cubic BaMoO3; GGA-PBE; lattice constant a: 4.065 Å; density: 6.954 g/cm³; mean distance to the nearest neighbour: 2.201 Å [observed: a = 4.04 Å (cubic perovskite), density 7.08 g/cm³ (cubic perovskite, theoretical density)]
RuAl (P-6m2), on the lattice of RuIr; LDA (remark: doubtful); mean Fermi velocity: 5.081 10⁵ m/s
Ga3Al3P4As2 (Pmm2); r²SCAN; lattice constant a: 3.913 Å; lattice constant b: 3.913 Å; lattice constant c: 16.58 Å; density: 3.689 g/cm³; mean distance to the nearest neighbour: 2.385 Å
Pb3HfZrSnO9 (P3m1); MACE-MPA-0 (machine-learned potential); elastic constant C44: 47.84 GPa
BaSrTi2O6 (P4/mmm), +3% equibiaxial strain in (001); GGA-PBEsol; strain normal to the (001) plane: -1.744 %
Pb3GeSe4 (P4/mmm); LAK; hole mass (harmonic mean over directions): 0.167 m_e
Mg2SnSiP4 (I-4); GGA-PBEsol (remark: doubtful); electron effective mass: 0.60 m_e
Pb3ZnS4 (R-3m), at a pressure of 0.5 GPa; GGA-PBEsol; change in volume: -0.743 %
Mg2ZnO3 (P3m1), -1.6% equibiaxial strain in (0001); mBJ; electron effective mass: 0.46 m_e
berlinite (AlPO4) (P3121); GGA-PBEsol; lowest optical phonon at the zone centre (negative if imaginary): 44.07 cm⁻¹; mean electronic relative permittivity: 2.408; long-wavelength refractive index (mean over directions): 1.552; birefringence (extraordinary less ordinary index): 0.010 [observed: electronic permittivity 2.35 (along c, optical value quoted from Weber's handbook), refractive index 1.524 (berlinite, at 589 nm)]
K2PdCl4 (P4/mmm); SCAN; volume: 28.7 Å³/atom [observed: volume 28.77 Å³/atom (diffraction)]
In2AlB3As6 (P-6); HSE; calculated band gap: 0.00 eV
CdZnNBr (R3m); PET-OMat-S+D3(BJ) (machine-learned potential); volume: 16.6 Å³/atom
PbSe, isolated sheet, both in-plane lattice constants changed by +4.8%; GGA-PBE; ionization potential: 4.84 eV
6H-CdI2 (P3m1); rVV10; volume: 36.5 Å³/atom [observed: CdI2 (R-3m): volume 35.47 Å³/atom (diffraction)]
α-PbO2-type SnO2; rigid-ion Morse (force field); shear modulus (Hill average): 110.4 GPa; Young's modulus (Hill average): 281.5 GPa; energy relative to the rutile structure: 21.98 meV/atom; Poisson's ratio (Hill average): 0.275; longitudinal speed of sound in a polycrystal: 7.107 km/s; transverse speed of sound in a polycrystal: 3.960 km/s [observed: SnO2 (P42/mnm): shear modulus 98 GPa (polycrystal, ultrasonic), Young's modulus 262 GPa (single crystal, Voigt-Reuss-Hill average of ultrasonic elastic constants), Poisson's ratio 0.29 (298 K), transverse speed of sound 3.809 km/s (single crystal, Voigt-Reuss-Hill average of ultrasonic elastic constants); SnO2 (rutile, P42/mnm): longitudinal speed of sound 6.91 km/s (polycrystal)]
Pb3Ge2Se5 (R-3m); GGA-PBEsol; volume: 25.5 Å³/atom
ZnSiP2 (P4/mmm); r²SCAN; density of states within about 0.2 eV of the Fermi level: 0.383 states/eV per atom
HfNb2CN2 (P3m1); GGA-PBEsol; formation energy: -1.19 eV/atom
Mg2SiGeO6 (Cm); mBJ; calculated band gap: 5.65 eV
ScVMo2 (P2/m), under biaxial strain of +3% in the (010) plane, other dimensions fixed; PET-MAD-S 1.6 (machine-learned potential) (remark: without LO-TO splitting); highest zone-center phonon: 281 cm-1
ordered Ge0.5Si0.5C (P3m1), +3.6% equibiaxial strain in (11-20); MACE-MPA-0 (machine-learned potential); energy relative to the unstrained cell: 37.54 meV/atom; mean in-plane stress, positive in tension: 13.88 GPa
MoZrTe4 (P-6m2); rev-vdW-DF2; calculated band gap: 0.00 eV
PdAg3Co2Sn2 (Pm); PET-OMat-S (machine-learned potential); volume: 16.8 Å³/atom